Simulation summary

According to r2SCAN+rVV10, AuCuNa2O4 (P2/c) has a crystal density of 6.31 g cm⁻³, a decomposition energy (negative if stable) of 19 meV/atom and a cohesive energy (E_coh) of 3.74 eV atom⁻¹.

At the r2SCAN level, ScB3O6 (R3) shows a crystal density of 3.63 g cm⁻³ and a cohesive energy (E_coh) of 6.68 eV atom⁻¹.

According to HSE06, LiNaGeO3 (C2/m) has a theoretical smallest valence-to-conduction band separation at the same k-point of 6.02 eV, a crystal density of 4.42 g cm⁻³ and a decomposition energy (negative if stable) of 53 meV/atom.

According to r2SCAN, FeZrH3 (Cmcm) has a formation energy per atom of -0.36 eV atom⁻¹.

At the r2SCAN level, Al3Gd (Pm-3m) shows a bulk modulus K of 80 GPa.

According to r2SCAN, MoV2B6 (P6/mmm) has a total magnetic moment per atom of 0.00 μB per atom.

When CsAgCl2 (Cmcm) is measured, the band gap is 4.17 eV (powder, UV-vis absorption). According to HSE06, CsAgCl2 (Cmcm) has a theoretical band gap of 3.77 eV.

According to r2SCAN, MnRu2 (Pnma) has a total magnetic moment per atom of 0.00 μB per atom.

At the HSE06 level, PdRb2H2 (I4/mmm) shows a theoretical smallest valence-to-conduction band separation at the same k-point of 2.04 eV.

According to r2SCAN, Mn3Ca2Ba2O9 (P3) has a theoretical smallest valence-to-conduction band separation at the same k-point of 1.07 eV.

According to PBE, V2Mn3Li2F12 (P312) has a formation energy per atom of -2.45 eV atom⁻¹.

According to r2SCAN, Sc2HgO4 (C2/m) has a r2SCAN-calculated ε_inf of 4.31.

According to r2SCAN, Ta3Gd2N5 (P63/mmc) has an elastic shear modulus of 172 GPa and an E-modulus of 425 GPa.

According to HSE06, Lu2Sr2O5 (Cmcm) has a theoretical band gap of 4.89 eV.

According to r2SCAN, Hg2Rb (Imma) has a total magnetic moment per atom of 0.00 μB per atom.

At the RPBE level, NaLi5C3O9 (P1) (compare: mixture) shows a RPBE band gap of 4.87 eV.

At the r2SCAN level, V3AuC (Cmcm) shows a formation energy per atom of -0.31 eV atom⁻¹.

According to r2SCAN+U, RhNiF7 (Imma) has a largest local moment of 1.64 Bohr magnetons, a magnetisation μ_0M of 0.00 T, a magnitude of the spin polarisation of the Fermi-level density of states of 99 % and an energy gain of the FM state over the most stable alternative spin configuration of -26 meV per magnetic atom.

According to PBE, HgDy3C (Pm-3m) (remark: 4f moments left out) has a total magnetic moment per atom of 0.13 μB per atom.

According to r2SCAN, ZrSr2SiO6 (Fm-3m) has a total magnetic moment per atom of 0.00 μB per atom.

At the r2SCAN level, CdNiC4N4 (I4/mmm) shows a cell volume per atom of 19.1 Å³/atom.

At the r2SCAN level, NaBSe2 (C2/m) shows a total magnetic moment per atom of 0.00 μB per atom.

According to HSE06, Li2KAs (R-3m) has a theoretical smallest valence-to-conduction band separation at the same k-point of 1.13 eV.

At the r2SCAN+rVV10 level, Cu2Pd3CaAs3 (Cmcm) (without spin polarization) shows a formation energy per atom of -0.46 eV atom⁻¹.

According to r2SCAN, SnNiTh (P63mc) has a formation energy per atom of -0.63 eV atom⁻¹.

At the r2SCAN level, TiBaOF4 (Pbcm) shows a total magnetic moment per atom of 0.00 μB per atom.

According to r2SCAN, YU2S2 (R-3m) has an elastic shear modulus of 92 GPa and an E-modulus of 223 GPa.

As measured, Cs2S (Pnma) has a volume of 39.93 Å³/atom (diffraction). According to HSE06+D3, cesium sulfide (P63/mmc) has a cell volume per atom of 42.3 Å³/atom.

At the r2SCAN level, Sm7Hg6Si2 (I4/mmm) shows a formation energy per atom of -0.49 eV atom⁻¹.

At the r2SCAN+rVV10 level, BiCmBr6 (P-31c) shows a cell volume per atom of 35.5 Å³/atom.

At the r2SCAN level, GaCoZr (P-62m) shows an elastic shear modulus of 73 GPa and an E-modulus of 187 GPa.

At the PBEsol, harmonic level, Ag2BaS2 (P-3m1) (element: Ba) shows a lowest Γ-point optical phonon frequency (PBEsol, negative if imaginary) of 54 cm^-1, a PBEsol wavenumber of the highest mode at q = 0 with no LO-TO correction of 258 cm^-1, a minimum phonon wavenumber over wave vectors that double the unit cell (DFT-PBEsol, negative when imaginary) of 20 cm^-1, a most negative phonon frequency (PBEsol, 0 if no imaginary modes) of 0 cm^-1, a highest phonon frequency calculated with PBEsol of 267 cm^-1 and a PBEsol mean phonon frequency ⟨ω⟩ of 130 cm^-1.